Computed values

Q: What does r²SCAN+rVV10 give for Ca2AgGaTe4 (calcium silver gallium telluride) in P21/m?
A: The compression modulus is 36 GPa.

Q: What does HSE06 give for Y2WO6 in P212121?
A: The atomic volume is 13 Å^3/atom.
As measured, it has a volume of 12.98 Å³/atom (diffraction).

Q: What does r²SCAN+U with independent particles and HSE06's gap give for CoSc2O4 in Fd-3m (gap: HSE06, wavelength: 589, thickness: 500)?
A: The optical absorption coefficient α at 589 nm is 0.00 per μm, the maximum theoretical power conversion efficiency (PCE) of a solar absorber layer 500 nm thick is 0.0 %, the electronic contribution to the relative permittivity at the independent-particle level is 3.90 and the Vd is 35.0.

Task: estimate the r²SCAN+rVV10 result for K2NH2 in C2.
Answer: interlayer sliding barrier 1.16 meV/Å^2 and interlayer sliding barrier (at the harder gap if there are two) 1.16 meV/Å^2

Q: What does r2SCAN give for CaMn6Sn6 intermetallic in P6/mmm?
A: The net magnetization is 0.0 μ_B/atom.

Task: estimate the RPBE result for the (110) surface of LiFe2Ir4Ga in I41/amd.
Answer: ΔE_CO* (RPBE) -2.07 eV

Task: estimate the TDDFT on the F centre (PBE0, in an embedded cluster) result for K4MgBr6 (potassium magnesium bromide) in R-3c.
Answer: TDDFT mean energy of the F-centre absorption band 2.61 eV, photon energy hν of the lowest F-centre band component (TDDFT) 2.29 eV and energy splitting ΔE of the F center's optical absorption band in TDDFT 0.59 eV

Q: What does r2SCAN give for the (010) surface of LiBiW2O8 in P2/c?
A: The ionization potential is 6.8 eV.

Q: What does r2SCAN give for the (0001) face of Pd3Au7 intermetallic in P3 (slab: large)?
A: The r²SCAN ΔE_ads(O) is 2.46 eV, the E_ads of OOH (r2SCAN) is 4.29 eV and the E_ads(O) − E_ads(OOH) (r²SCAN) is -1.83 eV.

Task: estimate the r²SCAN+U result for the (100) face of La16CuNi7O32 (lanthanum copper nickel oxide) in P-1 (on: anion).
Answer: E_ads(H) on an anion -1.30 eV

Task: estimate the r2SCAN result for V3Fe3Si2 (vanadium iron silicide) in R-3m.
Answer: compression modulus 175 GPa

Task: estimate the r2SCAN result for Cd2Pb3Bi intermetallic in I41/amd.
Answer: E_form 0.1 eV atom⁻¹